First-principles data

Calculations on Ga substituting for Cd in Ag2CdSiS4 (Pmn21) (1 in 4) with LDA yield a calculated largest energy gap near the Fermi level of 0.535 eV and a calculated gap between the highest occupied and lowest unoccupied levels of 0.000 eV. In the lab, undoped Ag2CdSiS4 (Pmn21) shows a band gap of 2.56 eV (powder, diffuse reflectance).

Calculations on a scandium-for-strontium substitution in Ba2SrCl6 (Immm) (1 out of 4) with HSE yield a calculated largest energy gap near the Fermi level of 4.018 eV, a calculated gap between the highest occupied and lowest unoccupied levels of 2.327 eV, a total spin magnetic moment of the cell of 1 Bohr magnetons and a maximum local spin moment of 0.824 Bohr magnetons.

Calculations on Ca4PdN2 (Cmcm) with r2SCAN+D3(BJ)-ATM yield a calculated largest energy gap near the Fermi level of 0.776 eV and a calculated gap between the highest occupied and lowest unoccupied levels of 0.776 eV.

Calculations on CaC4O4 (I41/amd) with HSE yield a calculated largest energy gap near the Fermi level of 5.542 eV and a calculated gap between the highest occupied and lowest unoccupied levels of 5.542 eV.

Calculations on MgZrTa2O8 (P2) with r²SCAN yield a calculated largest energy gap near the Fermi level of 4.389 eV and a calculated gap between the highest occupied and lowest unoccupied levels of 4.389 eV.

Calculations on a sulfur-for-phosphorus substitution (4-fold site) in RbZn4P3 (R-3m) (1 out of 12) with HSE (remark: doubtful: the run may have ended in a false, metastable or unconverged electronic or spin state) yield a calculated largest energy gap near the Fermi level of 1.018 eV.

With evGW0@r2SCAN, we obtain for Sr2ZnO3 (Immm) a calculated largest energy gap near the Fermi level of 2.533 eV and a calculated gap between the highest occupied and lowest unoccupied levels of 2.533 eV.

Calculations on As substituting for P (site 5 of 7) in Ga2Al5P7 (R3m) (1 in 21) with r²SCAN yield a calculated largest energy gap near the Fermi level of 1.848 eV and a calculated gap between the highest occupied and lowest unoccupied levels of 1.848 eV.